Simulation summary

- orthorhombic LuFeO3 (Pnma): HSE06 hybrid DFT calculated minimum vertical gap between the valence and conduction bands 3.70 eV; vs observed: optical gap = 2.06 eV (orthorhombic perovskite, powder, direct-transition Tauc fit, UV-vis absorbance)
- thenardite-type Ag2SO4: r2SCANh calculated minimum vertical gap between the valence and conduction bands 2.92 eV
- Ba8 S15 Sn4 (#29): revPBE calculated minimum vertical gap between the valence and conduction bands 2.12 eV; vs observed: band gap = 2.31 eV (orthorhombic)
- Re2O7 (P212121): HSE06, corrected for spin-orbit coupling (remark: it relaxed far from the starting structure) calculated minimum vertical gap between the valence and conduction bands 4.23 eV
- Li2In2GeS6 (Cc), on the r2SCAN structure: B3LYP calculated minimum vertical gap between the valence and conduction bands 3.45 eV; vs observed: band gap = 3.45 eV (powder)
- Ni1 P1 S3 (#12): HSE06 hybrid DFT calculated minimum vertical gap between the valence and conduction bands 3.14 eV; vs observed: band gap = 1.6 eV (monoclinic, approximate)
- F3 Sb1 (#40): RPBE calculated minimum vertical gap between the valence and conduction bands 5.01 eV
- Ga2 Ge1 S6 Sn1 (#43), at the r2SCAN+rVV10 geometry: r2SCAN0 calculated minimum vertical gap between the valence and conduction bands 3.09 eV